- In5Ga3N8 (P-4): PBE lattice parameter a 4.872 Å, c-axis lattice parameter 9.659 Å, theoretical density 6.484 g/cm^3, average distance from each atom to its closest neighbor 2.045 Å, shortest In–neighbor distance in the first coordination shell 2.164 Å, longest In–X distance (X = first-shell neighbor) 2.188 Å
- antimony tritelluride (R-3m, rhombohedral), ε_biax = +3% in the (0001) plane: LDA (remark: without LO-TO splitting) highest optical phonon frequency at Γ 156 cm-1 [experiment: unstrained Sb2Te3 (rhombohedral, R-3m): highest zone-centre phonon 165 cm⁻¹ (Raman spectroscopy)]